Computed values

formula	symmetry	case	theory	volume per atom [A^3/atom]	measured
TlAgCd2Se4	Cm	-	r2SCAN+rVV10	28	-
Sr2CuO2Br	R-3m	-	r2SCAN+rVV10	22	volume = 22.21 Å³/atom (diffraction)
rhombohedral K1 N2 Na1 O6	No. 146	spin polarisation off	r2SCANh	14	-
ZrNCl	P3m1	-	r2SCAN+D4	19	ZrNCl (R-3m): volume = 17.29 Å³/atom (diffraction)
tetragonal Mn3 N4 Th1	No. 121	-	r²SCAN	12	-
K2Cu2ClF5	P4/mbm	-	r2SCAN+rVV10	15	-
Rb2PtSe2	Immm	-	r2SCAN+rVV10	29	-
tetragonal Ge3 Pd1 Sr1	No. 107	-	r²SCAN	21	-